{"compound": "InBr", "space_group": "#63", "method": "HSE06@PBE", "calculated Eg [eV]": 1.10, "measured": "band gap = 2.13 eV (single crystal, 2 K, wavelength-modulated absorption)"}
{"compound": "C", "system": "2D form, two layers, parallel, C over C", "method": "LDA", "interlayer binding energy of the bilayer [J/m^2]": 0.087}
{"compound": "Li4TeSeO6", "space_group": "#1", "system": "1 + 1 superlattice", "method": "WC", "me* [m0]": 1.06}
{"compound": "TaSnS4", "space_group": "#10", "method": "PBE+D3(BJ)", "average bond length from S to its 3 closest atoms [Å]": 2.542}